hexagonal Ni$_2$CoCu (P$\bar{6}$m2)
functional: GGA-PBE
magnetization M: 0.70 μB per atom

tetragonal In$_8$PdEu$_2$ (P4/mmm)
functional: PBE+U
magnetization M: 0.00 μB per atom

Ta3VO8 (P2/m)
functional: HSEsol
magnetization M: 0.25 μB per atom

hexagonal VMnTe$_4$ (P$\bar{6}$m2)
functional: LDA
magnetization M: 0.57 μB per atom

cubic OsSr$_2$GeO$_6$ (Fm$\bar{3}$m)
functional: r²SCAN
magnetization M: 0.20 μB per atom

orthorhombic VTi (Cmmm), keeping the TiNb lattice
functional: r2SCAN+D3(BJ)
magnetization M: 1.27 μB per atom

tetragonal MoVN$_2$ (P4/mmm), at p = 6 GPa
functional: GGA-PBEsol
remark: doubtful
magnetization M: 0.07 μB per atom

rhombohedral AlCo$_8$Ta$_3$ (R3m), at p = 15 GPa
functional: PW91
remark: doubtful: the result may have an error that comes from the set-up or the analysis
magnetization M: 0.00 μB per atom

titanium trifluoride (TiF$_3$), two-dimensional structure, ε$_{biax}$ = +2% in plane
functional: GGA-PBEsol
remark: doubtful: a reported test of magnetic order or of stability may not show what is said of it
magnetization M: 0.25 μB per atom

orthorhombic Ni$_4$PtCoFe$_2$ (Pmm2), under uniaxial strain of +4.5% in the [010] direction, other dimensions fixed
functional: GGA-PBEsol
magnetization M: 1.30 μB per atom

orthorhombic VTaO$_4$ (Cmmm), ferromagnetic (001) sheets with alternating magnetization
functional: GGA-PBE
magnetization M: 0.00 μB per atom

monoclinic VNi$_3$Na$_2$O$_8$ (Pc)
functional: r²SCAN
magnetization M: 0.21 μB per atom

rock-salt europium monoxide, ε_[111] = +1%, uniaxial
functional: LAK
magnetization M: 3.50 μB per atom
experimental value: unstrained EuO (Fm-3m): saturation moment per atom 3.45 μB

CoI2, sheet
functional: rSCAN
magnetization M: 1.00 μB per atom

tetragonal Ni$_3$Pt$_3$FeMn (P4mm)
functional: WC
magnetization M: 1.19 μB per atom

MnBr2 (C2/m), +1.6% biaxial strain in the (001) plane, other dimensions held
functional: MS2
magnetization M: 0.00 μB per atom

tetragonal Ni$_3$Co$_3$Fe$_2$ (P4mm)
functional: GGA-PBEsol
magnetization M: 1.46 μB per atom

tetragonal CdFe$_2$Ca$_5$ (I4/mcm)
functional: GGA-PBE
magnetization M: 0.55 μB per atom

LiLa2RuO6 (P21/c), +1.5% uniaxial strain along [010]
functional: GGA-PBE
remark: not the ground state
magnetization M: 0.30 μB per atom

tetragonal cadmium manganite (CdMn$_2$O$_4$) (I4$_1$/a)
functional: LAK
remark: not the ground state
magnetization M: 1.14 μB per atom

Rb2InFeO4 (P21/m)
functional: PBE+U
magnetization M: 0.00 μB per atom

orthorhombic dicobalt germanide (Co$_2$Ge) (Pnma)
functional: GGA-PBEsol
magnetization M: 0.37 μB per atom

cubic SnMn$_3$C (Pm$\bar{3}$m)
functional: GGA-PBEsol
magnetization M: 0.60 μB per atom
experimental value: saturation moment per atom 0.234 μB (cubic antiperovskite, powder, 5 K, SQUID magnetization)

trigonal NiCoNa$_2$O$_4$ (P$\bar{3}$m1), (0001) in-plane biaxial strain of +0.8%
functional: GGA-PBEsol
magnetization M: 0.13 μB per atom

nickel (Ni)
functional: GGA-PBEsol
magnetization M: 0.62 μB per atom
experimental value: saturation moment per atom 0.6 μB (fcc)

full-Heusler FeCo$_2$Si
functional: r²SCAN
magnetization M: 1.50 μB per atom
experimental value: saturation moment per atom 1.492 μB (L2_1 Heusler, 5 K, SQUID magnetometry)

monoclinic HfCrCuSe$_4$ (P2/m), ε_[001] = -2%, uniaxial
functional: GGA-PBEsol
magnetization M: 0.43 μB per atom

MgCuO2 (P-6m2)
functional: GGA-PBEsol
magnetization M: 0.09 μB per atom

KScV2F10 (Pmma)
functional: PBE+U
magnetization M: 0.00 μB per atom

C14 ZrMn2 (P63/mmc), +1.5% uniaxial strain along [11-20], other dimensions held
functional: GGA-PBEsol
magnetization M: 0.35 μB per atom

cubic SRO
functional: GGA-PBEsol
remark: doubtful
magnetization M: 0.32 μB per atom
experimental value: SrRuO3 (orthorhombic distorted perovskite (GdFeO3 type), Pnma): saturation moment per atom 0.28 μB (high-field magnetization)

MgLa2VO6 (R-3)
functional: PBE+U
magnetization M: 0.10 μB per atom